Calculated properties

Task: estimate the DFT-r2SCAN result for LaTaO₄ (P2/c, No. 13).
Answer: optical permittivity ε_opt 4.34, lowest zone-centre optical mode frequency 102 cm⁻¹, ω_max(Γ) with LO–TO splitting 817 cm⁻¹, lowest polar phonon frequency 137 cm⁻¹ and Δn(0) 1.04
Experiment gives LaTaO4 (monoclinic P21/c) an electronic permittivity of 4.63 (ceramic, 300 K, infrared reflectivity fit).

Task: estimate the DFT-r2SCAN result for BiGaO₃ (R3c, No. 161).
Answer: optical permittivity ε_opt 5.51, lowest zone-centre optical mode frequency 81 cm⁻¹, ω_max(Γ) with LO–TO splitting 690 cm⁻¹ and average frequency ω_avg of the polar lattice vibrations 136 cm⁻¹

Task: estimate the PBE0 result for ZnSiO₃ (Pnma, No. 62).
Answer: optical permittivity ε_opt 3.65, lowest zone-centre optical mode frequency 143 cm⁻¹, ω_max(Γ) with LO–TO splitting 912 cm⁻¹ and average frequency ω_avg of the polar lattice vibrations 215 cm⁻¹

Q: What does r²SCANh give for GeWO₄ (P2₁3, No. 198)?
A: The optical permittivity ε_opt is 3.62, the lowest zone-centre optical mode frequency is 37 cm⁻¹ and the ω_max(Γ) with LO–TO splitting is 1015 cm⁻¹.

Task: estimate the r²SCANh result for Ti2PoO6 (C2/m).
Answer: optical permittivity ε_opt 6.12, lowest zone-centre optical mode frequency -135 cm⁻¹ and ω_max(Γ) with LO–TO splitting 806 cm⁻¹

Task: estimate the r²SCANh result for CuScS₂ (P3m1, No. 156).
Answer: optical permittivity ε_opt 8.07, lowest zone-centre optical mode frequency 98 cm⁻¹ and ω_max(Γ) with LO–TO splitting 403 cm⁻¹

Task: estimate the DFT-r2SCAN result for Li₄Al₂Ti₅Nb₄O₂₅ (P1, No. 1).
Answer: optical permittivity ε_opt 4.77, minimum optical vibrational frequency 54 cm⁻¹, ω_max(Γ) with LO–TO splitting 1015 cm⁻¹, maximum refractive index n over all polarization directions 2.23 and maximum principal value of the niobium Born effective charge tensor 9.93 e

Task: estimate the DFT-HSE06 result for LiNbO₃ (R3, No. 146).
Answer: optical permittivity ε_opt 4.61, lowest zone-centre optical mode frequency 97 cm⁻¹ and ω_max(Γ) with LO–TO splitting 906 cm⁻¹
As measured, LiNbO3 (R3c) has an electronic permittivity of 4.5 (single crystal, at 1060 nm, square of refractive index at 1.06 um).

Task: estimate the PBEsol+U result for KNaMo2O4 (C2/m).
Answer: optical permittivity ε_opt 4.33, lowest zone-centre optical mode frequency 129 cm⁻¹ and ω_max(Γ) with LO–TO splitting 607 cm⁻¹

Q: What does r²SCANh give for ScNb₃O₆ (P6̄2m, No. 189)?
A: The optical permittivity ε_opt is 8.83, the lowest zone-centre optical mode frequency is 227 cm⁻¹ and the ω_max(Γ) with LO–TO splitting is 740 cm⁻¹.

Task: estimate the HSE06+D3 result for Sb2OSeS (C2/m).
Answer: optical permittivity ε_opt 9.89, lowest zone-centre optical mode frequency 28 cm⁻¹, ω_max(Γ) with LO–TO splitting 640 cm⁻¹ and Δn (in-plane) 0.483

Q: What does DFT-r2SCAN give for La4Sc3AlO12 (P-1)?
A: The optical permittivity ε_opt is 4.58, the lowest zone-centre optical mode frequency is 89 cm⁻¹, the ω_max(Γ) with LO–TO splitting is 708 cm⁻¹ and the average frequency ω_avg of the polar lattice vibrations is 163 cm⁻¹.

Task: estimate the PBE0 result for monoclinic HfO2 (P21/c).
Answer: optical permittivity ε_opt 4.25, lowest zone-centre optical mode frequency 112 cm⁻¹ and ω_max(Γ) with LO–TO splitting 810 cm⁻¹
In the lab, HfO2 (phase not stated) shows an electronic permittivity of 4 (from refractive index squared).

Task: estimate the DFT-r2SCAN result for BiAsO₃ (Pc, No. 7).
Answer: optical permittivity ε_opt 4.84

Q: What does r²SCANh give for NdTiNbO₆ (P3, No. 143)?
A: The optical permittivity ε_opt is 4.42, the lowest zone-centre optical mode frequency is 108 cm⁻¹ and the ω_max(Γ) with LO–TO splitting is 791 cm⁻¹.

Task: estimate the PBE0 result for BaZrTeO₆ (P312, No. 149).
Answer: optical permittivity ε_opt 3.19, lowest zone-centre optical mode frequency 91 cm⁻¹ and ω_max(Γ) with LO–TO splitting 728 cm⁻¹